We ran PBE on tetragonal NdOI (No. 129) (remark: 4f moments left out) and found that its net moment is 0.00 μB per atom.
We ran HSE06 on monoclinic Ba$_4$Hg$_5$O$_8$I$_2$ (No. 12) and found that its calculated least direct gap is 3.26 eV.
We ran r2SCAN+U on monoclinic Y$_2$Mn$_3$O$_6$ (No. 12) and found that its energy of formation is -2.79 eV per atom.
We ran r²SCAN on orthorhombic EuIr$_2$B$_2$ (No. 70) and found that its net moment is 1.37 μB per atom.
When 2H-CuInO2 (P63/mmc) is calculated with HSE06, the calculated band gap is 1.70 eV.
When rhombohedral AgReF$_6$ (No. 148) is calculated with r²SCAN, the energy of formation is -2.08 eV per atom.
We ran r2SCAN+rVV10 on KUOF5 (I4mm) and found that its energy of formation is -3.40 eV per atom.
When Ir2Os3ReO12 (P2/m) is calculated with PBEsol, the energy of formation is -1.03 eV per atom.
We ran PBE on orthorhombic LaBC$_3$ (No. 55) and found that its energy above competing phases is 57 meV/atom, its cohesive energy is 7.02 eV/atom and its states at Fermi level is 0.23 per eV per atom.
We ran r²SCAN on Sn2IF3 (Cmcm) and found that its volume is 23.1 Å³ per atom. Experimentally, it has a volume of 22.97 Å³/atom (diffraction).
When CaFeO3 (Pnma) is calculated with PBE, the volume is 10.7 Å³ per atom.
When rhombohedral Ru$_4$SbTe$_7$ (No. 146) is calculated with vdW-DF-cx, the volume is 21.9 Å³ per atom.
When PmMgZn4 (F-43m) is calculated with r²SCAN, the volume is 18.1 Å³ per atom.
When spinel MgIn$_2$O$_4$ (No. 227) is calculated with PBEsol, the net moment is 0.00 μB per atom.
When LuBeC (P42/mmc) is calculated with r²SCAN, the energy of formation is -0.35 eV per atom.
When tetragonal FrAgAt$_2$ (No. 129) is calculated with r²SCAN, the volume is 47.5 Å³ per atom.
We ran r²SCAN on Cd3FeSe4 (P-4m2) and found that its largest atomic moment is 3.37 μB and its magnetisation is 0.00 T.
We ran r²SCAN on Ce2Al3Sn3 (Pmmm) and found that its net moment is 0.00 μB per atom.
When MgMn3C (Pm-3m) is calculated with PBE, the net moment is 1.39 μB per atom.
When cubic IrSn (No. 198) is calculated with r²SCAN, the net moment is 0.00 μB per atom.
When orthorhombic Ca$_2$CO$_4$ (No. 70) is calculated with r2SCAN+rVV10, the net moment is 0.00 μB per atom.
We ran r²SCAN on cubic ThRu$_2$Sn (No. 225) and found that its volume is 19.4 Å³ per atom.
When AuTaCl7 (P1) (no spin) is calculated with r2SCAN+D4, the density is 4.15 g/cm³.
When double perovskite Sr$_2$YIrO$_6$ (No. 14) is calculated with r²SCAN, the density is 6.68 g/cm³, the energy above competing phases is -20 meV/atom, the cohesive energy is 5.79 eV/atom and the states at Fermi level is 0.32 per eV per atom.
We ran HSE06, on the structure from r2SCAN+rVV10, of the electrons alone, at long wavelengths on tetragonal HgB$_2$S$_4$ (No. 82) and found that its refractive index in HSE06 is 2.568 and its birefringence in HSE06 is 0.143.
When tetragonal MgTiH$_4$ (No. 123) (spin-restricted) is calculated with r²SCAN, the energy of formation is -0.34 eV per atom.
When monoclinic LiAs$_5$O$_{12}$ (No. 11) is calculated with r2SCANh, the volume is 10.8 Å³ per atom.
When TiOSe (P4/nmm) is calculated with r2SCAN+rVV10, the energy of formation is -2.20 eV per atom.
We ran r²SCAN on SrP2 (P21/c) and found that its volume is 24.5 Å³ per atom.
We ran r²SCAN on orthorhombic GdHfRu$_6$B$_4$ (No. 47) and found that its bulk modulus is 250 GPa.
We ran HSE06 on tetragonal KAg$_2$As (No. 141) and found that its calculated least direct gap is 0.75 eV.
We ran r²SCAN on monoclinic Cr$_2$BeP (No. 11) (spin-restricted) and found that its energy of formation is -0.14 eV per atom.